When Co2Al5 (P63/mmc) is calculated with BEEF-vdW, the E_form is -0.43 eV atom⁻¹. In experiments on Co2Al5 (P63/mmc), the formation enthalpy is -70 kcal/mol (hexagonal).
We ran revTPSS on V5Ge3 (I4/mcm) and found that its E_form is -0.49 eV atom⁻¹. Experimentally, it has a formation enthalpy of -331.8 kJ/mol, or -0.4299 eV/atom (tetragonal, 298 K).
We ran optB88-vdW on wolframite indium orthotantalate (P2/c) and found that its E_form is -2.59 eV atom⁻¹.
When Pt5Se4 (P21/c) is calculated with HSE06 hybrid DFT, the E_form is -0.43 eV atom⁻¹. In the lab, it shows a formation enthalpy of -58 kcal/mol (298 K).
When BaAl4Se7 (Pc) is calculated with revTPSS, the E_form is -1.15 eV atom⁻¹.
When HoRh2 (Fd-3m) is calculated with RPBE, the E_form is -0.74 eV atom⁻¹.
When rock-salt potassium bromide is calculated with vdW-DF2, the E_form is -1.92 eV atom⁻¹. In the lab, it shows a formation enthalpy of -393.9 kJ/mol (compiled standard enthalpy).
When Ba6BiB3S12 (P21/c) is calculated with optB86b-vdW, the E_form is -1.53 eV atom⁻¹.